DFT results

1. full-Heusler MnCo2Ge: r2SCAN meta-GGA net magnetic moment 1.26 μB per atom [observed: saturation moment per atom = 1.272 μB (polycrystal, saturation magnetisation from M-H loops at 5 K)]
2. Cu4GaVO8 (I-4m2, #119): AM05 net magnetic moment 0.19 μB per atom
3. Co5Cu3 (P-6m2, #187), (0001) plane strained biaxially by -1.2%: DFT (PBE) net magnetic moment 1.02 μB per atom
4. VPt2Se4Te2 (P-3m1, #164), at 6 GPa: PBE+D3(BJ) net magnetic moment 0.17 μB per atom
5. GdTl9Se2Te4 (I4/m): PBE+U net magnetic moment 0.44 μB per atom
6. Re4STe7 (P3m1, #156): LDA (VWN) (remark: doubtful) net magnetic moment 0.00 μB per atom
7. Na4Cu2CrO6 (Cm, #8): PBE+U net magnetic moment 0.31 μB per atom
8. MnRuCo2Pt2Ni2 (P4/mmm, #123), (001) plane strained biaxially by -2.4%: DFT (PBE) net magnetic moment 1.07 μB per atom